Simulation summary

[rev-vdW-DF2] HfRuFeGe in F-43m: density of states within about 0.2 eV of the Fermi level = 0.140 states/eV per atom
[PET-OMat-S (machine-learned potential)] Mn2Ru3Pt2Ni3 in P4/mmm: elastic constant C44 = 120.7 GPa, Poisson's ratio (Hill average) = 0.325, longitudinal speed of sound in a polycrystal = 5.177 km/s, transverse speed of sound in a polycrystal = 2.639 km/s, elastic Debye temperature = 371.7 K
[r²SCAN+D3(BJ)] C12H6N2O2S2 in P21/c, P = 6 GPa (remark: doubtful): mean electron effective mass = 1.39 m_e
[OFR2] Ag2CaGe in Fm-3m: formation energy = -0.2 eV/atom
[HSE06] MnAuCoGe in F-43m (remark: doubtful: the cell is unstable against strain in DFT): bulk modulus = 111 GPa
[r²SCAN] V6CrMn in Cmmm: density = 6.816 g/cm³, mean distance to the nearest neighbour = 2.514 Å, lattice constant a = 5.810 Å, lattice constant b = 11.88 Å, lattice constant c = 2.912 Å, mean distance from the Cr site to its 8 nearest neighbours = 2.501 Å
[B3PW91] BaYCuTe3 in Cmcm: onset of strong absorption (10 per μm) = 3.234 eV, reflectance at 589 nm = 24.68 %, refractive index at 589 nm = 2.974, extinction coefficient at 589 nm = 0.040, refractive index at 193 nm = 2.278, extinction coefficient at 193 nm = 1.956
[HSE06] CuV2Se4 in C2/m: volume = 18 Å³/atom
[HSE06] ordered Mg0.75Zn0.25S in P-43m: lattice constant a = 5.600 Å, density = 2.521 g/cm³, mean distance to the nearest neighbour = 2.399 Å
[HSEsol] TaCo3 in I4/mmm (remark: doubtful: a missing or small moment may come from starting with too little spin, or none): volume = 11 Å³/atom; vs experiment: TaCo3 (Pm-3m): volume 12.36 Å³/atom (diffraction)
[PBEsol] IrPd2Ge4 in P-1, -1% uniaxial strain along [001] (remark: doubtful: it relaxed to a cell whose proportions differ from the given one's by over 8%): volume = 16 Å³/atom
[r²SCAN] Ru2B3 in P63/mmc, at 15 GPa: volume = 9 Å³/atom; vs experiment: Ru2B3 (P63/mmc) at ambient pressure: volume 9.36 Å³/atom (diffraction)